Simulation summary

Within DFT (r2SCAN), CuZnO₂ (P3m1, no. 156) is found to have a spectral reflectance at 589 nm of 9.332 %, a real refractive index (589 nm) of 0.979, a k (589 nm) of 0.634, a real refractive index (193 nm) of 1.823 and a k (193 nm) of 0.498.

Within rVV10, C₅Cl₃BrOS (P2₁/c, no. 14) is found to have a volume of 19.3 Å^3/atom.

Within PET-OMat-S (machine-learned potential), Pd₅Ni₂Sb (I4/mmm, no. 139) is found to have a heat of formation of -0.17 eV atom⁻¹.

Within hybrid DFT (HSE06), Co₃CuAg₄ (P3m1, no. 156) is found to have a DOS within ~0.2 eV of EF of 0.284 states/eV per atom, a spin polarisation in the vicinity of the Fermi level of -24.00 % and a maximum local spin moment of 2.244 μB.

Within DFT (r2SCAN), UNi₅ (F-43m, no. 216) ((001)-plane biaxial strain: +3%) is found to have a volume of 12.8 Å^3/atom.

AuCuZn2 (Pmmn) (-2.4% biaxial strain in the (001) plane) was studied in DFT (LDA), where its DOS within ~0.2 eV of EF equals 0.287 states/eV per atom.

Within DFT (r2SCAN), Tl₂NbO₃F (I4mm, no. 107) (ε = -1.5% along [100], all other strain components zero) is found to have a ⟨dNN⟩ of 2.210 Å and a distance from Nb to its farthest first-shell neighbor of 2.241 Å.

Ti₃Ru (Fm-3m, no. 225) (under 2.5 GPa) was studied in DFT (r2SCAN), where its DOS within ~0.2 eV of EF equals 0.697 states/eV per atom, its average band velocity magnitude at EF equals 4.200 10⁵ m/s, its spin polarisation in the vicinity of the Fermi level equals 1.60 % and its maximum local spin moment equals 1.232 μB.

GeZrO3 (P4mm) was studied in DFT (r2SCAN), where its strong-absorption onset (α = 10 μm⁻¹) equals 3.696 eV, its spectral reflectance at 589 nm equals 18.44 %, its real refractive index (589 nm) equals 2.505, its k (589 nm) equals 0.000, its real refractive index (193 nm) equals 2.413 and its k (193 nm) equals 1.784.

Within MACE-MPA-0 (machine-learned potential), SrNiGa₆ (P4/mmm, no. 123) is found to have a lowest zone-center optical phonon frequency (negative if imaginary) of 52.23 cm⁻¹.

PtGe (P6₃/mmc, no. 194) was studied in DFT (LDA), where its elastic tensor component C13 equals 130.3 GPa, its elastic tensor component C33 equals 351.6 GPa, its elastic tensor component C44 equals 62.63 GPa, its polycrystalline Poisson's ratio ν (Hill average) equals 0.401, its speed of sound (longitudinal, polycrystalline) equals 4.132 km/s and its speed of sound (shear waves, polycrystal) equals 1.683 km/s.

CsKInBi (R3m, no. 160) (under 1.5 GPa) was studied in LAK, where its electron effective mass equals 0.48 m_e.

Within LAK, Cu4Al (R-3m) (+3.6% shear strain between [0001] and [11-20]) is found to have a calculated band gap of 0.00 eV.

Within r2SCAN+D3(BJ), GeH₃Cl (Cmc2₁, no. 36) ((001)-plane biaxial strain: +2%) is found to have a volume of 16.3 Å^3/atom.

TaPt₇ (I4/mmm, no. 139) was studied in PET-OMat-S (machine-learned potential), where its bulk modulus B equals 243 GPa.

Within DFT (r2SCAN), BaCaTi₂O₆ (Amm2, no. 38) is found to have a calculated band gap of 2.50 eV.

C₄H₈N₂S₂ (C2/c, no. 15) (under 4 GPa) was studied in PET-MAD-S 1.6+D3(BJ) (machine-learned potential), where its volume equals 7.9 Å^3/atom. When C4H8N2S2 (C2/c) at ambient pressure is measured, the volume is 9.57 Å³/atom (273 K, diffraction).

Within DFT (r2SCAN), Zn₃HgSe₂Te₂ (Amm2, no. 38) (lattice fixed to that of Cd₃HgSe₂Te₂) is found to have a median of the energy distribution of optical transitions of 3.453 eV.

Cd2Pb2Se3Te (P3m1) was studied in DFT (r2SCAN), where its heat of formation equals -0.55 eV atom⁻¹.

Ag3AsS4 (Pmn21) was studied in DFT (PBEsol), where its volume equals 21.7 Å^3/atom. When Ag3AsS4 (Pmn21) is measured, the volume is 22.33 Å³/atom (diffraction).

Within TM, Zr2WSi2 (P4/mbm) (+2.4% biaxial strain in the (001) plane) is found to have a volume of 17.2 Å^3/atom.

Hf3Mo4N7 (C2/m) was studied in hybrid DFT (HSE06), where its calculated band gap equals 0.00 eV.

Hg₄ZnSeTe₄ (R3m, no. 160) was studied in Stillinger-Weber (force field), where its elastic tensor component C44 equals 13.77 GPa, its polycrystalline Poisson's ratio ν (Hill average) equals 0.344, its speed of sound (longitudinal, polycrystalline) equals 2.969 km/s, its speed of sound (shear waves, polycrystal) equals 1.447 km/s and its Debye temperature ΘD from the average sound velocity equals 153.4 K.

ZnHgV₂O₇ (C2, no. 5) (C2 ordering, 33% unlike pairs) was studied in PET-MAD-S 1.6 (machine-learned potential), where its maximum phonon frequency at Γ (simulation cell) equals 902.8 cm⁻¹ and its energy relative to the C2 ordering with 100% unlike pairs equals 28.43 meV per atom.